Calculated properties

MoSi2-type Ti2Pd in No. 139, ε_[100] = -2.25%, uniaxial; rev-vdW-DF2; volume 16 Å^3/atom [experiment: unstrained Ti2Pd (I4/mmm): volume = 16.00 Å³/atom (diffraction)]
PdNi2AgSn2 in No. 65; r2SCAN+SOC; calculated band gap 0.0 eV
K2LiBi in No. 63; PBEsol; ΔH_f -0.4 eV atom⁻¹
LiZnPO4 in No. 82, ε_[100] = -1%, uniaxial; PBEsol (remark: without LO-TO splitting); highest optical phonon frequency at Γ 1003 cm-1
BaCaBi2O4I2 in No. 38, +2% biaxial strain parallel to (001); r2SCAN; lowest optical phonon frequency at Γ (imaginary shown as negative) 42.04 cm-1; relative permittivity ε_r (electronic contribution, averaged over directions) 4.539; n_∞ (orientational average) 2.131
HgBeC4N4S4 in No. 82; PBEsol; static dielectric constant ε_0 5
Cu3Si in Pm-3m, on the lattice of Cu3Ge; PBEsol; lowest optical phonon frequency at Γ (imaginary shown as negative) 120.8 cm-1
W5MoN6 in P3m1; rMS-RPBEl; calculated band gap 0.0 eV
AgPdSn in No. 44; PBEsol; lowest optical phonon frequency at Γ (imaginary shown as negative) 111.1 cm-1
Ta3V3CN2 in No. 156; PBEsol; elastic stiffness c33 463.1 GPa; elastic stiffness c44 113.1 GPa; ν (Hill average) 0.276; polycrystalline longitudinal sound velocity 6.247 km s⁻¹; transverse elastic wave velocity in the polycrystal 3.475 km s⁻¹; θ_D from the mean sound velocity 504.2 K
CaPtAs in No. 187, cell parameters taken from LaPtAs; r2SCAN; ab-plane electron-phonon resistivity at 300 K 22.96 uOhm cm; c-axis ρ_e-ph at 300 K 84.60 uOhm cm; dimensionless electron–phonon coupling λ_el-ph 0.647; electronic mean free path ℓ at 300 K 4.934 nm [experiment: unstrained CaPtAs (tetragonal noncentrosymmetric CaPtAs type, I41md): electron–phonon coupling constant = 0.5 (ceramic, by McMillan's formula, specific heat and Tc)]
Fr2Cs2CuBr3 in No. 65; vdW-DF2; E_mix (ref. Fr4CuBr3 and Cs4CuBr3, both Cmmm) 0.992 meV/atom
Lu2Pb2O7 in No. 227, cell parameters taken from Lu2Sn2O7; PBEsol; lowest optical phonon frequency at Γ (imaginary shown as negative) 69.59 cm-1; birefringence (n_e − n_o) 0.000
CdZr2Au3 in No. 123; PET-OMAD-S (machine-learned potential); elastic stiffness c44 58.82 GPa; ν (Hill average) 0.404
In2AlGaB2N6 in No. 1; PET-OMat-S (machine-learned potential); volume 11 Å^3/atom
LaZr2Ir2 in No. 139, 1 GPa; r2SCAN; volume change -0.741 %
ZnCd3SSe2Te in No. 8; PET-OMat-S (machine-learned potential); lowest optical phonon frequency at Γ (imaginary shown as negative) 32.49 cm-1
Au6LiAgZn4 in I4/mmm; HSE06 (remark: doubtful: it includes the strain energy of another functional's geometry); E_mix (ref. Au3AgZn2 and Au3LiZn2, both P4/mmm) 0.326 meV/atom
KCuO in No. 139; PET-OMAD-S (machine-learned potential); lattice thermal conductivity (κ_xx + κ_yy + κ_zz)/3 at 300 K 1.864 W/mK; 300 K lattice thermal conductivity (LTC) transverse to the c axis 2.004 W/mK; c-axis lattice thermal conductivity at 300 K 1.585 W/mK; average lattice thermal conductivity of the isotopically pure crystal at 300 K 1.871 W/mK
Ni3Sn in No. 139; LDA; ΔH_f -0.1 eV atom⁻¹ [experiment: Ni3Sn (LT, P63/mmc): formation enthalpy = -99.6 kJ/mol (298 K, nominal composition Ni0.74Sn0.26, tin solution calorimetry)]
PdTa2S4Se2 in No. 12; r2SCAN; density of electronic states g(E) within roughly 0.2 eV on either side of the Fermi level 0.158 states/eV per atom
LaScPt2Zn in No. 119, -3% biaxial strain parallel to (001); HSEsol; calculated band gap 0.0 eV
In2GaN3 in P-3m1, +1% biaxial strain in the (0001) plane; PBEsol; cell parameter a 3.221 Å; cell parameter along the c axis 7.803 Å; volumetric mass density 8.085 g/cm^3; mean nearest-neighbor separation 2.246 Å; minimum first-shell distance around N 2.190 Å; longest N–neighbour distance in the first coordination sphere 2.320 Å
Ti3Ge in No. 221; r2SCAN+rVV10; density of electronic states g(E) within roughly 0.2 eV on either side of the Fermi level 1.073 states/eV per atom; Fermi velocity averaged over the Fermi surface 2.595 10⁵ m/s